SeS in P1 / HSE06+D3 / electron effective mass m* 0.81 m_e
monoclinic ordered AlP₀.₆₂₅As₀.₃₇₅ in Pm, No. 6 / SOGGA11 (remark: doubtful) / electron effective mass m* 0.28 m_e
triclinic C₈H₆O₄S₂W in P1̄, No. 2, pressurized to 2 GPa / rev-vdW-DF2 / electron effective mass m* 2.93 m_e
tetragonal RbKMgSnTe₄ in P422, No. 89 / DFT (r2SCAN) / electron effective mass m* 0.38 m_e
monoclinic C₆H₄Br₂O₂Se in Pc, No. 7, pressurized to 1.5 GPa / r2SCAN+D3(BJ)-ATM (remark: doubtful) / electron effective mass m* 1.03 m_e
monoclinic K₂CaHfSe₄ in P2/m, No. 10 / DFT (r2SCAN) / electron effective mass m* 0.54 m_e
CTe2 in Pbcn, at 0.5 GPa / r2SCAN+D3(BJ) (remark: doubtful) / electron effective mass m* 0.60 m_e
3R-MoSe₂ in R3m, No. 160, +2% [0001] uniaxial strain / LAK / electron effective mass m* 0.59 m_e; vs measured: MoSe2 (1H monolayer, P63/mmc): electron mass 0.8 m_e (monolayer, temperature dependence of Shubnikov-de Haas oscillation amplitude)
triclinic CH₂As₄ in P1, No. 1 / r2SCAN+D3(BJ) (remark: doubtful) / electron effective mass m* 0.35 m_e
orthorhombic BaPbSn₂O₆ in Amm2, No. 38, +1% biaxial strain parallel to (001), zero out-of-plane strain / DFT (r2SCAN) / electron effective mass m* 0.28 m_e
tetragonal RbKCdO₂ in I4mm, No. 107, +3% biaxial strain parallel to (001), zero out-of-plane strain / DFT (r2SCAN) / electron effective mass m* 0.68 m_e
monoclinic Sn₃O₄ in P2₁/c, No. 14, -1.5% [001] uniaxial strain / AK13 / electron effective mass m* 0.61 m_e
monoclinic Na₂Li₂HfS₂O₂ in C2/m, No. 12 / DFT (r2SCAN) (remark: doubtful) / electron effective mass m* 1.01 m_e
monoclinic BeCdHgSe₃ in Cm, No. 8 / GLLB-SC / electron effective mass m* 0.11 m_e
orthorhombic Rb₂PbSe₂ in Ibam, No. 72 / DFT (r2SCAN) / electron effective mass m* 1.20 m_e
monoclinic Cs₂Hg₂Te₃ in C2/m, No. 12 / DFT (r2SCAN) / electron effective mass m* 0.42 m_e